Calculated properties

* orthorhombic lanthanum molybdenum nitride LaMoN3 (No. 26), uniaxial strain ∥ [010]: -0.8%: DD-RSH-CAM+SOC theoretical smallest direct gap 2.195 eV
* delafossite ScCuO2 (No. 166), (11-20)-plane biaxial strain: +0.5%: HSE06 hybrid DFT theoretical smallest direct gap 3.689 eV, energy relative to the unstrained cell 0.675 meV/atom, mean in-plane stress, positive in tension 1.682 GPa; vs experimental value: unstrained ScCuO2 (3-layer polytype, R-3m): optical gap = 3.88 eV (powder, UV-vis absorption spectra)
* hexagonal CsSrCO3F (No. 187), (11-20)-plane biaxial strain: -0.75%: HSE06 hybrid DFT theoretical smallest direct gap 6.099 eV
* tetragonal B7NP6 (No. 119): B3PW91 theoretical smallest direct gap 1.802 eV